Simulation summary

Compound, Symmetry, System, Functional, Remark, Result, experiment
alpha-MoB2, P6/mmm, -, GGA-PBEsol, -, mean atomic volume 8.6 Å3/atom, volume 8.14 Å³/atom (diffraction)
rock-salt SrTe, -, "under uniaxial strain of -3% in the [001] direction, other dimensions fixed", GW (G0W0 from PBE), -, calculated direct band gap 3.378 eV, unstrained SrTe (Fm-3m): smallest direct gap 3.6 eV (optical spectroscopy)
LuAuGe, P6₃mc, +1.5% biaxial strain parallel to (0001), r²SCAN, -, E_strained − E_unstrained 6.627 meV/atom; average in-plane stress (tensile positive) 3.466 GPa, -
rock-salt CdO, -, -, GGA-PBEsol, -, density of states within about 0.2 eV of the Fermi energy 0.046 states/eV per atom; isotropic shear modulus μ (Hill approximation) 49.11 GPa; Hill Young's modulus EH 132.5 GPa; single-crystal elastic constant C11 218.2 GPa; single-crystal elastic constant C12 110.4 GPa; single-crystal elastic constant C44 46.14 GPa, -
wurtzite ZnO, -, -, WC, -, mean atomic volume 11.9 Å3/atom, volume 11.80 Å³/atom (diffraction)
GaBPSb, P3m1, -, GGA-PBEsol, -, shear sound speed (polycrystalline) 3.578 km s⁻¹; ΘD (elastic) 441.9 K, -
bcc Na, -, "[110], [001] shear strain component = +3.38%", GGA-PBEsol, -, electron-phonon coupling constant λ 0.184; electron MFP at 300 K 38.51 nm, unstrained Na (Im-3m): electron–phonon coupling constant 0.16 (recommended thermodynamic lambda)
tetragonal rutile SnO₂, -, -, SCAN, -, CBM effective mass 0.21 mₑ, electron mass 0.3 m_e (density-of-states)
zinc-blende InSb, -, at 8 GPa, GGA-PBE, without LO-TO splitting, highest-frequency Γ mode without LO–TO splitting 202 cm⁻¹, "InSb (zincblende, F-43m) at ambient pressure: highest zone-centre phonon 179.6 cm⁻¹ (300 K, polarized micro-Raman)"
zinc-blende CdSe, -, -, PET-MAD-S 1.6 (machine-learned potential), -, mean atomic volume 28.9 Å3/atom, CdSe (P63mc): volume 28.05 Å³/atom (diffraction)
TaSiC₂, P4̄m2, -, optB88-vdW, -, density of states within about 0.2 eV of the Fermi energy 0.240 states/eV per atom, -
cubic CsCdBr₃, -, -, PW91, -, mean atomic volume 35.1 Å3/atom, volume 30.28 Å³/atom (diffraction)